DFT results

| Crystal | Symmetry | observed | Functional | Volume [Å³/atom] |
|---|---|---|---|---|
| orthorhombic RbAgI<sub>3</sub> (rubidium silver iodide) | Cmc2<sub>1</sub> | - | r²SCAN+rVV10 | 44.6 |
| rhombohedral BaNb(BO<sub>3</sub>)<sub>2</sub> | R-3 | - | r²SCAN | 12.8 |
| trigonal SrCrTcO<sub>6</sub> (strontium chromium technetium oxide) | P312 | - | r²SCAN | 13.3 |
| orthorhombic MgSb<sub>3</sub> (magnesium antimonide) | Cmcm | - | r²SCAN+rVV10 | 28.1 |
| rhombohedral MnSc<sub>6</sub>O<sub>12</sub> (manganese scandium oxide) | R-3 | - | r²SCAN+U | 10.9 |
| monoclinic Na<sub>2</sub>Ag<sub>2</sub>CuCl<sub>6</sub> (sodium silver copper chloride) | C2/m | - | r²SCAN | 22.3 |
| La2SbP | R-3m | - | r²SCAN+rVV10 | 31.0 |
| orthorhombic La<sub>2</sub>Ni<sub>4</sub>Ga<sub>3</sub> intermetallic | Cmce | - | r²SCAN | 16.7 |
| tetragonal CuIn<sub>8</sub> intermetallic | I4/mmm | - | r²SCAN | 24.1 |
| hexagonal MnV<sub>3</sub>S<sub>6</sub> (manganese vanadium sulfide) | P6<sub>3</sub>22 | - | r²SCAN | 17.0 |
| rhombohedral ScAl<sub>2</sub>CON | R-3m | - | r²SCAN | 11.1 |
| monoclinic SrTeO<sub>4</sub> | P2/c | SrTeO4 (Pbcn): volume 15.40 Å³/atom (295 K, diffraction) | r²SCAN | 14.6 |
| Pt2AuBi8 | C2/m | - | r²SCAN+rVV10 | 27.7 |
| monoclinic Sr<sub>3</sub>Pt<sub>2</sub>P<sub>4</sub> (strontium platinum phosphide) | C2/m | - | r²SCAN | 21.6 |
| ErYCu2O2S2 | P4mm | - | r²SCAN | 14.9 |
| monoclinic Sr<sub>6</sub>Ga<sub>2</sub>N (strontium gallium nitride) | P2<sub>1</sub>/c | - | r²SCAN | 34.0 |
| orthorhombic La<sub>4</sub>Ni<sub>3</sub>Ag intermetallic | Pmm2 | - | r²SCAN | 24.2 |
| trigonal Sc<sub>3</sub>HfZn<sub>8</sub> intermetallic | P3m1 | - | r²SCAN | 16.4 |
| Sc5Ga | Cm | - | r²SCAN | 22.9 |
| SrCaZnP2 | Cmc21 | - | r²SCAN | 24.5 |
| CsTlPbS2 | C2/m | - | r²SCAN+rVV10 | 34.0 |
| cubic AgCuCr<sub>4</sub>Se<sub>8</sub> (silver copper chromium selenide) | F-43m | - | r²SCAN | 20.8 |
| triclinic C<sub>13</sub>H<sub>16</sub>AuCl<sub>3</sub>N<sub>2</sub> | P-1 | - | r²SCAN+rVV10 | 10.5 |
| tetragonal AgSbCl<sub>6</sub> | P4<sub>2</sub>/m | - | r²SCAN+rVV10 | 25.2 |